crystal & symmetry & method & result & measured \\
\hline
C15 YbNi$_{2}$ & - & r²SCAN & R at λ = 450 nm 47 %; R at λ = 550 nm 58 %; R at λ = 633 nm 58 %; R at λ = 650 nm 58 % & - \\
LaIrGe$_{2}$ & Cmcm, orthorhombic & r²SCAN & ⟨V$_{Bader}$⟩(La) 21.9 Å³; ⟨V$_{Bader}$⟩(Ir) 22.9 Å³; ⟨V$_{Bader}$⟩(Ge) 19.3 Å³ & - \\
Hf$_{5}$Ge$_{2}$Si$_{2}$ & Cmce, orthorhombic & r²SCAN & number of 3p electrons per silicon atom in filled states 2.9; occupied Si 3p band center relative to the Fermi level -3.46 eV & - \\
α-titanium nitride iodide & - & r2SCAN+rVV10 & ⟨V$_{Bader}$⟩(Ti) 8.3 Å³; ⟨V$_{Bader}$⟩(N) 13.7 Å³; ⟨V$_{Bader}$⟩(I) 40.4 Å³ & - \\
alpha-quartz silicon(IV) oxide & - & GW (G0W0 from r2SCAN) & computed E$_{g}$ (direct) 10.06 eV; QP renormalization factor Z$_{VBM}$ 0.82; QP weight at the CBM 0.88 & SiO2 (P42/mnm): optical gap = 8.75 eV (single crystal, 290 K, optical absorption threshold) \\
AgBS$_{2}$ & P2$_{1}$, monoclinic & r²SCAN & electron density-of-states effective mass 4.1 m₀; effective density of states in the conduction band at 300 K 2.1e+20 cm^-3; energy distance from the lowest conduction band to the next 0.45 eV; m$_{h}$ 1.8 m₀; hole DOS mass m$_{dh}$ 3.5 m₀; valence-band effective DOS at 300 K 1.6e+20 cm^-3 & - \\
Sm2(CN2)NCl & Cmmm & r²SCAN & ΔE$_{f}$ -1.56 eV/atom & - \\
Sc$_{3}$Ru$_{2}$ & I4/mmm, tetragonal & r²SCAN & nearest-neighbour Sc–Ru distance 2.69 angstrom & - \\
LaCu$_{2}$SnSb & P4/nmm, tetragonal & r²SCAN & EFG tensor eigenvalue V$_{zz}$ for Sb 3.96 ×10²¹ V/m²; asymmetry parameter of the electric field gradient at Sb 0.00; Sb quadrupolar coupling constant C$_{Q}$ (absolute value) 52.0 MHz; highest-frequency Sb NQR line 15.6 MHz & - \\
TaCoSi & P2$_{1}$/m, monoclinic & r²SCAN & atomic volume 13.1 Å³ per atom & - \\
MgHg$_{3}$Cl$_{8}$ & R$\bar{3}$m, rhombohedral & r2SCAN+rVV10 & splitting of the top two valence bands 0.00 eV & - \\
CaYRhGa & Amm2, orthorhombic & r²SCAN & EFG tensor eigenvalue V$_{zz}$ for Ca -1.30 ×10²¹ V/m²; asymmetry parameter of the electric field gradient at Ca 0.80; Ca quadrupolar coupling constant C$_{Q}$ (absolute value) 1.29 MHz; highest-frequency Ca NQR line 0.257 MHz; EFG tensor eigenvalue V$_{zz}$ for Y -5.66 ×10²¹ V/m²; asymmetry parameter of the electric field gradient at Y 0.32 & - \\
Zr2Al3 & Fdd2 & r²SCAN & computed band gap E$_{g}$ 0.00 eV & - \\
Cu$_{2}$TiSe$_{3}$ & C2/m, monoclinic & r²SCAN & ΔE$_{f}$ -0.76 eV/atom & - \\
Zr$_{4}$PdAl & I422, tetragonal & r²SCAN & shear modulus 18.0 GPa; Young's modulus 51.3 GPa; ν 0.43; mass density 6.73 g/cc; inverse volume compressibility 116 GPa; universal elastic anisotropy (A$_{U}$) 2.6 & - \\
C$_{12}$H$_{16}$Cl$_{2}$CuN$_{4}$O$_{2}$ & P$\bar{1}$, triclinic & HSE06 & size of the largest magnetic moment inside any copper atomic sphere 0.68 μB & - \\
C$_{4}$H$_{12}$AlF$_{5}$N$_{10}$ & Fdd2, orthorhombic & r2SCAN+rVV10 & m$_{e}$* 7.80 m₀ & - \\
CaLa$_{2}$C & P$\bar{3}$m1, trigonal & r²SCAN & atomic volume 31.8 Å³ per atom & - \\
ScNbCoRu & P4mm & r²SCAN & EFG tensor eigenvalue V$_{zz}$ for Ru 0.90 ×10²¹ V/m²; asymmetry parameter of the electric field gradient at Ru 0.00; Ru quadrupolar coupling constant C$_{Q}$ (absolute value) 10.0 MHz; highest-frequency Ru NQR line 3.01 MHz & - \\
TlCe(CO$_{3}$)$_{2}$ & C2/c, monoclinic & r2SCAN+U & electron effective mass m* along a direction tilted 11° from the reciprocal axis a* 26 m₀; electron effective mass along b 34 m₀ & - \\
NiTiF6 & Fm-3m & r2SCAN+U & atomic volume 14.4 Å³ per atom & - \\
Nb$_{2}$Rh$_{2}$InBi & I$\bar{4}$2d, tetragonal & r²SCAN & atomic volume 20.1 Å³ per atom & - \\
VMo$_{2}$Cr$_{6}$ & C2/m, monoclinic & r²SCAN & computed band gap E$_{g}$ 0.00 eV & - \\
FeC$_{6}$O$_{4}$Cl$_{2}$·3H$_{2}$O & C2/c, monoclinic & r2SCAN+U+rVV10 & magnetic moment at the Fe site 3.53 μB & - \\